Computed values

Within rVV10, GeS6WZr (P3m1) is found to have a formation energy of -0.82 eV/atom.
S2Sb2SnTe2 (R3m) was studied in r²SCAN-L (remark: doubtful: it includes the strain energy of another functional's geometry), where its formation energy equals -0.21 eV/atom.
Within PET-OMAD-S (machine-learned potential), S5SeSr4 (Cm) is found to have a formation energy of -1.63 eV/atom.
Within PET-OMat-S (machine-learned potential), Ge3Sn (Cm) is found to have a formation energy of 0.03 eV/atom.
Measurements on CaTiO3 (Pnma) find a formation enthalpy of -397.4 kcal/mol. Within r²SCAN+D3(BJ), calcium titanium oxide (R3c) is found to have a formation energy of -3.49 eV/atom.
Within SevenNet-0 (machine-learned potential), Ag2Ge2Si2As5P (P1) (remark: doubtful: it relaxed to a cell whose proportions differ from the given one's by over 8%) is found to have a formation energy of -0.03 eV/atom.
Within PET-OMat-S (machine-learned potential), AuLaSb2Zn (P3m1) is found to have a formation energy of -0.58 eV/atom.
Ta5MoCN5 (P3m1) was studied in BEEF-vdW, where its formation energy equals -0.81 eV/atom.
BaBiFZn (P4/nmm) was studied in SCAN+rVV10, where its formation energy equals -1.90 eV/atom.
C2NbTi (R3m) was studied in MS2 (remark: doubtful: it includes the strain energy of another functional's geometry), where its formation energy equals -0.55 eV/atom.
Within DFT (LDA), RbScSe2 (R-3m) is found to have a formation energy of -1.66 eV/atom.
Within r²SCAN+D3(BJ), Ga4S4SeTe (Imm2) (remark: doubtful: it includes the strain energy of another functional's geometry) is found to have a formation energy of -0.78 eV/atom.
gamma-MoNi3 was studied in DFT (r2SCAN), where its formation energy equals -0.06 eV/atom.
Within SCAN, Ga4P3Sb (I-42m) (remark: doubtful: it includes the strain energy of another functional's geometry) is found to have a formation energy of -0.34 eV/atom.
In experiments on BaCO3 (Pnma), the formation enthalpy is -1213 kJ/mol, or -2.514 eV per atom (at 298 K). Within DFT-PBEsol, barium carbonate (Ama2) is found to have a formation energy of -2.30 eV/atom.
Within DFT-PBEsol, Ba2LaBiO6 (C2/m) is found to have a formation energy of -2.45 eV/atom.
GaRu2W (Fm-3m) was studied in r²SCAN-L, where its formation energy equals -0.12 eV/atom.
Within DFT-PBEsol, FrBrCl (C2/m) is found to have a formation energy of -1.42 eV/atom.
Ir3Rh (P4/mmm) was studied in RPA@r²SCAN, where its formation energy equals -0.01 eV/atom.
Within MS2, BrCoO6Sr (P312) is found to have a formation energy of -1.12 eV/atom.
Within DFT-PBEsol, Cl4Cs3Rb (Cmmm) is found to have a formation energy of -2.01 eV/atom.
Within hybrid DFT (HSE06), B4NbNi (Cmmm) (remark: doubtful: it includes the strain energy of another functional's geometry) is found to have a formation energy of -0.34 eV/atom.
Within hybrid DFT (HSE06), MgSi2 (R-3m) is found to have a formation energy of 0.04 eV/atom.
Within RPA@r²SCAN, AlCuRu2 (Fm-3m) is found to have a formation energy of -0.06 eV/atom.